DFT results

We ran r2SCAN on Hf2 O1 P3 Zr2 (Cmmm) and found that its lattice constant a is 7.193 Å, its lattice constant b is 10.21 Å, its lattice constant c is 3.609 Å, its density is 8.122 g/cm³, its mean distance to the nearest neighbour is 2.499 Å and its mean distance from Zr to its 6 nearest neighbours is 2.553 Å.
When Ga substituting for Ge (next to 2 Ni and 1 Pt) in Zr2PtNiGe4 (Pm) (1 in 16) is calculated with PBEsol, the lattice constant a is 5.622 Å, the lattice constant b is 3.795 Å, the lattice constant c is 6.368 Å, the mean distance from the doped site to its 3 nearest neighbours is 2.526 Å and the change in volume per atom is -0.094 %.
When Sb<sub>Te</sub> (site 4 of 4) in Cd2 Mg1 Se1 Te2 (P3m1) (site fraction 1/12) is calculated with r2SCAN, the lattice constant a is 4.490 Å, the lattice constant c is 22.19 Å, the mean distance from the doped site to its 4 nearest neighbours is 2.760 Å and the change in volume per atom is -0.215 %.
When Gd2Zr2O7 (Fd-3m) is calculated with PBEsol, the lattice constant a is 10.51 Å. Experimentally, it has a = 10.525 Å (cubic pyrochlore, ceramic, X-ray diffraction).
We ran r2SCAN on Ca2 Ga1 Ge4 Zn3 (P-4m2) and found that its lattice constant a is 4.345 Å and its lattice constant c is 10.38 Å.
We ran r2SCAN on Ge<sub>Cu</sub> in CuO (copper(II) oxide) (P4<sub>2</sub>/mmc) (site fraction 1/16) and found that its lattice constant a is 2.902 Å, its lattice constant c is 5.150 Å, its mean distance from the doped site to its 4 nearest neighbours is 1.897 Å and its change in volume per atom is 1.016 %.
We ran r2SCAN on Ba6 N6 O1 Os2 (R-3) and found that its lattice constant a is 8.087 Å, its lattice constant c is 17.30 Å, its density is 6.629 g/cm³, its mean distance to the nearest neighbour is 2.235 Å and its mean distance from Os to its 3 nearest neighbours is 1.818 Å.
We ran r2SCAN on Zn<sub>Cu</sub> in Ba2 Cd2 Cu2 S5 (C2/m) (site fraction 1/6) and found that its lattice constant a is 14.78 Å, its lattice constant b is 4.105 Å, its lattice constant c is 9.201 Å, its mean distance from the doped site to its 3 nearest neighbours is 2.435 Å and its change in volume per atom is 0.177 %.
When MnPtF6 (R-3) is calculated with r2SCAN (remark: not the ground state), the lattice constant a is 5.107 Å, the lattice constant c is 14.10 Å, the density is 5.694 g/cm³, the mean distance to the nearest neighbour is 1.972 Å and the shortest distance between two atoms is 1.959 Å. When it is measured, a = 5.09, c = 14.23 Å and the density is 5.64 g/cm³ (LiSbF6 type, powder).
We ran r2SCAN on Ag3 Co1 Cu2 (P3m1) and found that its lattice constant a is 2.738 Å, its lattice constant c is 13.39 Å, its density is 9.739 g/cm³, its mean distance to the nearest neighbour is 2.656 Å and its shortest distance between two atoms is 2.518 Å.
When FeZn (P4/mmm) is calculated with PBEsol, the lattice constant a is 2.526 Å, the lattice constant c is 3.765 Å, the density is 8.383 g/cm³, the mean distance to the nearest neighbour is 2.526 Å and the shortest distance between two atoms is 2.526 Å.
When Cl substituting for P in chalcopyrite MgSiP2 (I-42d) (1 in 32) is calculated with r2SCAN, the lattice constant a is 5.717 Å, the lattice constant c is 10.28 Å and the change in volume per atom is 0.713 %.
When Cu1 La1 Pd1 Sn2 (Cmme) is calculated with r2SCAN, the lattice constant a is 6.378 Å, the lattice constant b is 6.402 Å and the lattice constant c is 10.85 Å.
When Co5 Fe3 (P4mm) is calculated with r2SCAN, the lattice constant a is 2.819 Å and the lattice constant c is 11.36 Å.
We ran r2SCAN on Ag substituting for Cu in La5CuBi3 (P63/mcm) (1 in 4) and found that its lattice constant a is 9.853 Å, its lattice constant c is 6.758 Å, its mean distance from the doped site to its 8 nearest neighbours is 3.118 Å and its change in volume per atom is 0.401 %.
We ran r2SCAN on Zn substituting for Mg in SrMgCu2Ga2 (C2/m) (1 in 4) and found that its lattice constant a is 7.388 Å, its lattice constant b is 4.265 Å, its lattice constant c is 7.331 Å, its mean distance from the doped site to its 12 nearest neighbours is 2.763 Å and its change in volume per atom is -1.319 %.
We ran PBEsol on a slab model of the (111) surface of N1 Ni6 Zn2 (≈12-Å-thick layer, indices in the ordered crystal's lattice basis) and found that its lattice constant a is 5.097 Å, its mean distance to the nearest neighbour is 1.994 Å and its height between the outermost atoms is 10.75 Å.
We ran r2SCAN on B2 La2 N3 Ni2 Y1 (I4/mmm) and found that its lattice constant a is 3.662 Å, its lattice constant c is 19.95 Å, its density is 6.798 g/cm³, its mean distance to the nearest neighbour is 2.008 Å and its shortest distance between two atoms is 1.454 Å.
When As3 Cd6 P9 Si5 Sn1 (P1) (small pair separation) is calculated with HSE06, the lattice constant a is 10.61 Å, the lattice constant b is 10.60 Å, the lattice constant c is 11.62 Å and the shortest distance between the two Sn atoms is 4.072 Å.
When K2NaInAs2 (C2/c) is calculated with r2SCAN, the lattice constant a is 9.586 Å, the lattice constant b is 15.31 Å and the lattice constant c is 6.771 Å.
We ran HSE06 on KMnF<sub>3</sub> (potassium manganese trifluoride) (Pnma) (remark: not the ground state) and found that its lattice constant a is 5.940 Å, its lattice constant b is 8.415 Å and its lattice constant c is 5.951 Å. Experiment gives it a = 5.888 Å (10 K, neutron powder diffraction, on the paper's own axes).
We ran HSE06 on ordered CuAl<sub>0.5</sub>In<sub>0.5</sub>O<sub>2</sub> (P2/m) and found that its lattice constant a is 5.399 Å, its lattice constant b is 3.072 Å, its lattice constant c is 5.982 Å, its density is 5.859 g/cm³, its mean distance to the nearest neighbour is 1.890 Å and its mean distance from In to its 6 nearest neighbours is 2.149 Å.
We ran HSE06 on HfTiGe2O8 (Imm2) and found that its lattice constant a is 6.382 Å, its lattice constant b is 6.485 Å, its lattice constant c is 5.999 Å, its density is 6.682 g/cm³, its mean distance to the nearest neighbour is 1.899 Å and its mean distance from Ti to its 6 nearest neighbours is 1.960 Å.
When H<sub>C</sub> (site 1 of 3) in C3 Hf3 N2 Zr2 (Cm) (site fraction 1/9) is calculated with r2SCAN, the lattice constant a is 5.655 Å, the lattice constant b is 3.264 Å, the lattice constant c is 13.49 Å, the mean distance from the doped site to its 6 nearest neighbours is 2.404 Å and the change in volume per atom is -0.248 %.
We ran r2SCAN on Co<sub>Cr</sub> in Cr1 Na2 Sc1 Se4 (P2/m) (site fraction 1/4) and found that its lattice constant a is 6.602 Å, its lattice constant b is 3.858 Å, its lattice constant c is 7.210 Å, its mean distance from the doped site to its 6 nearest neighbours is 2.596 Å and its change in volume per atom is -0.128 %.
We ran r2SCAN+D3(BJ) on Ge substituting for C in Y2CBr2 (R-3m) (1 in 7) and found that its lattice constant a is 3.802 Å, its lattice constant c is 29.18 Å, its mean distance from the doped site to its 6 nearest neighbours is 2.752 Å and its change in volume per atom is 2.980 %.
When Nb<sub>Mo</sub> in Mo1 Se2 Te4 W2 (P-6m2) (site fraction 1/4) is calculated with r2SCAN+rVV10, the lattice constant a is 3.473 Å, the lattice constant c is 21.36 Å, the mean distance from the doped site to its 6 nearest neighbours is 2.600 Å and the change in volume per atom is 0.443 %.
When orthorhombic La<sub>2</sub>CoO<sub>4</sub> is calculated with r2SCAN, the lattice constant a is 5.395 Å, the lattice constant b is 12.76 Å and the lattice constant c is 5.540 Å. When it is measured, a = 3.896, c = 12.66 Å (distorted K2NiF4 type, pseudo-tetragonal cell, on the paper's own axes).
When CaPd3S4 (Pm-3n) is calculated with r2SCAN, the lattice constant a is 6.662 Å.
When Ni<sub>Pt</sub> (next to 8 Pt and 4 V) in Pt3 V2 (I4/mmm) (site fraction 1/15) is calculated with r2SCAN, the lattice constant a is 2.696 Å, the lattice constant c is 19.38 Å, the mean distance from the doped site to its 12 nearest neighbours is 2.710 Å and the change in volume per atom is -1.218 %.
When I<sub>Te</sub> in Cu1 Sc4 Te1 (P2<sub>1</sub>/m) (site fraction 1/4) is calculated with r2SCAN, the lattice constant a is 5.797 Å, the lattice constant b is 6.049 Å, the lattice constant c is 8.051 Å, the mean distance from the doped site to its 9 nearest neighbours is 3.124 Å and the change in volume per atom is 0.805 %.
We ran r2SCAN on Ag<sub>Ge</sub> in cadmium germanium phosphide chalcopyrite (site fraction 1/8) and found that its lattice constant a is 5.739 Å, its lattice constant c is 10.98 Å, its mean distance from the doped site to its 4 nearest neighbours is 2.433 Å and its change in volume per atom is 0.690 %.